DFT results

| formula | symmetry | system | method | remark | result | experimental value |
|---|---|---|---|---|---|---|
| Li$_3$Zn$_2$SbO$_6$ | C2/m, no. 12 | - | r2SCAN | - | computed band gap 3.35 eV | - |
| CsLaS$_2$ | R$\bar{3}$m, no. 166 | - | HSE06 | - | computed band gap 3.35 eV | - |
| ordered Cd$_{0.2}$Zn$_{0.8}$Se | I$\bar{4}$, no. 82 | temperature: 300 | Boltzmann equation in r²SCAN+rVV10 | - | mean lattice thermal conductivity in r2SCAN with dispersion forces at 300 K 8.1 W/(m K); lattice thermal conductivity in its worst direction at 300 K by the Boltzmann equation in r2SCAN 7.60 W/(m K); ratio of the best direction's lattice thermal conductivity to the worst's at 300 K by the Boltzmann equation in r2SCAN 1.10; mean width of the phonons, as a share of their frequency, at 300 K by the Boltzmann equation in r2SCAN 1.40 %; share of the lattice thermal conductivity that is tunnelling between modes at 300 K by the Boltzmann equation in r2SCAN 2.00 % | - |
| ZrCoP | Pnma, no. 62 | - | r²SCAN+rVV10, with independent particles | - | film's extinction coefficient k at 193 nm 2.17; film's refractive index n at 193 nm 2.29 | - |
| Ti3GaC | Cmcm | (011) surface | r2SCAN | - | surface energy 2.16 J/m² | - |
| AuGaTe$_2$ | Ibam, no. 72 | - | r²SCAN+rVV10 | - | density 7.56 g/cm³; energy above competing phases 3 meV/atom; cohesive energy 3.22 eV/atom; states at Fermi level 0.01 per eV per atom | - |
| Sb2O3 | P212121 | - | r²SCAN with independent particles and HSE06's gap, at 589 nm | - | birefringence at 589 nm, if that lies below the direct gap 0.049; refractive index at 589 nm, if that lies below the direct gap 2.38 | - |
| CuNbO3 | C2/m | - | r²SCAN+U+rVV10 | - | net moment 0.00 μB per atom | - |
| MnZrO$_3$ | R3c, no. 161 | - | r²SCAN+U | - | free path beyond which half of the heat is carried at 300 K by the Boltzmann equation in r2SCAN+U 47.8 nm; share of the heat-carrying phonons' scattering that is by four-phonon collisions at 300 K by the Boltzmann equation in r2SCAN+U 7.2 %; rise in the lattice thermal conductivity in r2SCAN+U at 300 K with one isotope of each element 0.35 % | - |
| Zr4Zn2O | C2/m | - | r2SCAN | - | resistivity at 300 K 84.5 μΩ cm | - |
| γ-TiAl | P4/mmm | (101) surface | r2SCAN | - | surface energy 1.68 J/m² | - |
| BaNi$_2$(AsO$_4$)$_2$ | R$\bar{3}$, no. 148 | - | Boltzmann equation in r²SCAN+U | without scattering by spins | ratio of the best direction's lattice thermal conductivity to the worst's at 300 K by the Boltzmann equation in r2SCAN+U 2.51; lattice thermal conductivity in its worst direction at 300 K by the Boltzmann equation in r2SCAN+U 1.85 W/(m K); mean lattice thermal conductivity in r2SCAN+U at 300 K 3.70 W/(m K) | - |
| Ba(BF$_4$)F | Pmn2$_1$, no. 31 | - | r2SCAN | - | volume 13.6 Å³ per atom | - |
| Ba5Nb2O9(O2) | C2/c | (11-1) surface | r²SCAN+rVV10 | - | surface energy 1.01 J/m² | - |
| LiMn$_3$O$_6$ | C2/c, no. 15 | - | r2SCAN | - | net moment 0.00 μB per atom | - |
| B2CS | I-42d | - | r2SCAN | - | lattice thermal conductivity in its best direction at 300 K by the Boltzmann equation in r2SCAN 146.91 W/(m K) | - |
| NaCu$_2$Te$_2$(10$\bar{1}$2) surface | P$\bar{3}$m1, no. 164 | - | r²SCAN+rVV10 | - | surface energy 0.46 J/m² | - |
| Cu$_2$MgSiTeS$_3$ | Cm, no. 8 | - | r2SCAN | - | density 4.08 g/cm³; energy above competing phases 71 meV/atom; cohesive energy 3.84 eV/atom | - |
| Rb3Se2S | P-62m | (10-12) surface | r²SCAN+rVV10 | - | surface energy 0.34 J/m² | - |
| half-Heusler TiCoSb | F$\bar{4}$3m, no. 216 | - | Boltzmann equation in r²SCAN | - | share of the lattice thermal conductivity that is tunnelling between modes at 300 K by the Boltzmann equation in r2SCAN 0.00 %; ratio of the best direction's lattice thermal conductivity to the worst's at 300 K by the Boltzmann equation in r2SCAN 1.00; lattice thermal conductivity in its worst direction at 300 K by the Boltzmann equation in r2SCAN 24.97 W/(m K); mean width of the phonons, as a share of their frequency, at 300 K by the Boltzmann equation in r2SCAN 0.40 %; mean lattice thermal conductivity in r2SCAN at 300 K 24.97 W/(m K) | thermal conductivity 19 W/(m K) (polycrystal, 295 K) |
| DyTh3Pd12 | P-3m1 | - | r2SCAN | - | energy of formation -0.98 eV per atom | - |
| PbAl4O7 | Pmn21 | - | r2SCAN | - | net moment 0.00 μB per atom | - |
| KBaPSe$_4$ | Pnma, no. 62 | - | HSE06 | - | computed band gap 2.05 eV | - |
| SrI$_2$ | Pbca, no. 61 | - | HSE06+D3 | - | volume 39.2 Å³ per atom | volume 41.45 Å³/atom (diffraction) |